First-principles data

formula; space group; case; theory; remark; result; observed
tetragonal ZnCu2Ni; P4/mmm, no. 123; at a pressure of 6 GPa; MS2; -; "DOS near EF (about ±0.2 eV) 0.259 states/eV per atom; average electron speed at the Fermi level 6.601 10⁵ m/s"; -
pyrochlore lutetium titanate; -; -; HSE06; -; theoretical bandgap 4.3 eV; -
rock-salt HfN; Fm-3m; at 6 GPa; PBE; -; "DOS near EF (about ±0.2 eV) 0.303 states/eV per atom; average electron speed at the Fermi level 10.93 10⁵ m/s; ħω_p (directional average) 9.300 eV; (ρλ)_avg over directions 6.516 10⁻¹⁶ Ω m²"; HfN (Fm-3m): plasma energy = 7.3 eV (film, 295 K, Drude-Lorentz fit to published optical spectra)
gallium arsenide (GaAs); -; sheared by +2.25% between the [110] and [001] axes; optB88-vdW; without LO-TO splitting; highest Γ-point phonon frequency 257 cm^-1; unstrained GaAs (F-43m): highest zone-centre phonon = 267.5 cm⁻¹ (zone-centre TO phonon)
niobium (Nb); -; -; PBEsol; -; atomic volume 17 Å³ per atom; volume = 17.98 Å³/atom (diffraction)
CsSbF6; R-3; -; PET-OMAD-S (machine-learned potential); without LO-TO splitting; highest Γ-point phonon frequency 610 cm^-1; -
monoclinic ZnCd6S7; Cm, no. 8; sheared by +2.25% between the [100] and [010] axes; PET-OMAD-S (machine-learned potential); -; "strain energy 0.985 meV atom⁻¹; stress in shear 0.589 GPa"; -
orthorhombic CuCd2O3; Immm, no. 71; +1% (100) biaxial strain, out-of-plane dimension fixed; PBEsol; -; "DOS near EF (about ±0.2 eV) 0.142 states/eV per atom; strain energy 2.871 meV atom⁻¹; direction-averaged in-plane stress σip (positive for tension) 4.077 GPa"; -
tetragonal MoW3O12; P4, no. 75; -3% (001) biaxial strain, out-of-plane dimension fixed; PW91+U; doubtful; hole conductivity effective mass (directional harmonic mean) 1.368 m_e; -
trigonal ZnPbSSe; P3m1, no. 156; -; PBEsol; -; conduction-band effective mass 0.40 m_e; -
monoclinic ScCdS2Cl; P2/m, no. 10; -; LDA; -; theoretical smallest direct gap 0.977 eV; -
SiGe; Amm2; -1.2% biaxial strain in the (100) plane; PBE; -; lowest Γ-point phonon frequency excluding acoustic modes (imaginary reported as negative) 70.44 cm^-1; -
rhombohedral bismuth selenide; -; -; PBE+D3(BJ); -; "a-axis lattice constant 4.141 Å; unit cell dimension c 28.38 Å; D_calc 7.742 g/cm^3; mean nearest-neighbor separation 2.903 Å; shortest Se–neighbor distance in the first coordination shell 2.863 Å; longest Se–neighbour distance in the first coordination sphere 3.065 Å"; a = 4.14, c = 28.59 Å, density = 7.51 g/cm³ (tetradymite)
orthorhombic tantalum pentoxide (Ta2O5); Cmmm, no. 65; -; r2SCANh; -; theoretical smallest direct gap 3.973 eV; Ta2O5 (Amm2): band gap = 4.0 eV (powder, diffuse reflectance)
Hf2ZrNbSi4; Pmm2; -; RPBE; doubtful: it includes the strain energy of another functional's geometry; formation energy from the elements -0.4 eV atom⁻¹; -
orthorhombic Sn2Au2NiIn; Immm, no. 71; -; LDA; doubtful: it includes the strain energy of another functional's geometry; formation energy from the elements -0.1 eV atom⁻¹; -
hexagonal In2SeS; P-6m2, no. 187; -; PBEsol; -; theoretical bandgap 0.3 eV; -
high-temperature clinoenstatite (magnesium metasilicate); -; +1% axial strain in the [001] direction; rigid-ion Morse (force field); -; atomic volume 11 Å³ per atom; unstrained MgSiO3 (Pbca): volume = 10.41 Å³/atom (diffraction)
tetragonal Cd5Se2Te3; I-4m2, no. 119; -; PW91; -; theoretical bandgap 0.4 eV; CdSe0.4Te0.6 (alloy): band gap = 1.32 eV (minimum of gap versus composition)
Cu2NiSe3; P-6m2; at 3 GPa; r2SCAN; -; "DOS near EF (about ±0.4 eV) 0.563 states/eV per atom; spin polarization near the Fermi level -35.57 %; largest on-site spin moment 0.739 Bohr magnetons"; -
cubic titanium dioxide (TiO2); Fd-3m, no. 227; -2.4% isotropic strain within the (001) plane; PBE+U; doubtful; hole conductivity effective mass (directional harmonic mean) 1.422 m_e; unstrained TiO2 (anatase, I41/amd): hole mass = 0.8 m_e
trigonal SnVTe4; P3m1, no. 156; ferromagnetic (0001) planes stacked antiferromagnetically; LDA; -; net magnetization 0.0 μB/atom; -
trigonal VHf2CN2; P3m1, no. 156; -; PET-OMAD-S (machine-learned potential); without LO-TO splitting; highest Γ-point phonon frequency 641 cm^-1; -
trigonal AlScAg2O4; P-3m1, no. 164; -; SevenNet-0 (machine-learned potential); -; "second-order elastic constant C44 14.28 GPa; Poisson's ratio (Voigt–Reuss–Hill average) 0.361"; -
trigonal SnGe5; P3m1, no. 156; at a pressure of 1.5 GPa; PBE; -; DOS near EF (about ±0.2 eV) 0.055 states/eV per atom; -
Ge2N2O; Cmc21; -; SevenNet-0 (machine-learned potential); -; atomic volume 14 Å³ per atom; volume = 13.68 Å³/atom (diffraction)
cubic Hg3Ni2Fe; Fd-3m, no. 227; -; PBE; -; largest on-site spin moment 2.970 Bohr magnetons; -
hexagonal PbCd; P-6m2, no. 187; -; PBEsol; -; atomic volume 26 Å³ per atom; -
In5Ga3P3Sb5; Pm; -1.2% biaxial strain in the (100) plane; PET-OMAD-S (machine-learned potential); -; "strain energy 1.965 meV atom⁻¹; direction-averaged in-plane stress σip (positive for tension) -0.935 GPa"; -
tetragonal SiC3; P-4m2, no. 115; +4.5% isotropic strain within the (001) plane; LDA; -; "strain energy 57.14 meV atom⁻¹; direction-averaged in-plane stress σip (positive for tension) 24.28 GPa"; -
orthorhombic TaTiSi4; F222, no. 22; +2% (010) biaxial strain, out-of-plane dimension fixed; r2SCAN; -; "mean nearest-neighbor separation 2.577 Å; shortest Si–neighbor distance in the first coordination shell 2.546 Å; longest Si–neighbour distance in the first coordination sphere 3.289 Å"; -
monoclinic Sn5CdMg2Se8; Pm, no. 6; -; rev-vdW-DF2; -; conduction-band effective mass 0.26 m_e; -